DFT results

r2SCAN+U run on VIrO₅ (C2/c, monoclinic) finished: theoretical band gap = 0.00 eV
DFT-HSE06 run on Cr₄InSe₈ (F-43m, cubic) finished: theoretical band gap = 0.00 eV
DD-RSH-CAM with spin-orbit coupling run on Lu₂C₃N₆ (R32, rhombohedral) finished: theoretical band gap = 6.31 eV
DFT-HSE06 run on AlIn₂As₃ (I-4m2, tetragonal) finished: theoretical band gap = 1.13 eV
DFT-HSE06 run on RbSbS3 (P21) finished: theoretical band gap = 2.49 eV
DFT-HSE06 run on Ga₄Bi₂O₉ (P2₁2₁2, orthorhombic) finished: theoretical band gap = 4.18 eV; vs measured: Ga4Bi2O9 (Pbam): band gap 2.75 eV (powder)
DFT-r2SCAN run on HgNa₂O₂ (I4/mmm, tetragonal) finished: theoretical band gap = 2.09 eV
PBE0 run on SnHf₃O₈ (P2, monoclinic) finished: theoretical band gap = 6.28 eV
r2SCANh run on GeV3O9 (C2/c) finished: theoretical band gap = 1.32 eV
r2SCAN0 run on double perovskite WZnBa₂O₆ finished: theoretical band gap = 5.65 eV
DFT-HSE06 run on SnHgS₃ (C222₁, orthorhombic) finished: theoretical band gap = 2.06 eV
PBE0 run on CsCl-type SrS finished: theoretical band gap = 3.41 eV; vs measured: SrS (Fm-3m): band gap 4.1 eV (298 K)